Calculated properties

Crystal  Space group  Case  Theory  Remark  Result  measured
SnAl2Te  I-42d  -  HSEsol  without LO-TO splitting  highest zone-center phonon 350 cm⁻¹  -
Sc2IrIn  P4/mmm  -  r²SCAN  -  phonon-limited resistivity at 300 K along the best direction in r2SCAN 26.29 μΩ cm  -
V-phase Ni4Ti4Si7  -  (100) face, spin-unpolarized  r²SCAN  -  work function 4.9 eV  -
Ir3Fe5  R-3m  -  r2SCAN+rVV10  the magnetic order is undecided  largest atomic moment 3.12 μB; magnetisation 1.80 T; size of the spin polarisation at Fermi level 31 %; lead of parallel spins over the best other order 3 meV per magnetic atom  -
SnHgK2Se4  I-42m  -  HSEsol  -  volume 28 Å³ per atom  volume 28.27 Å³/atom (diffraction)
La3Rh4Ge4  Immm  -  r²SCAN  -  magnetic moment 0.0 μB per atom  -
Cr2Al4O9  P-3c1  -  r2SCAN+U  -  bulk modulus 249 GPa  -
barium cadmium niobate (Ba3CdNb2O9)  P-3m1  -  r²SCAN  -  magnetic moment 0.0 μB per atom  -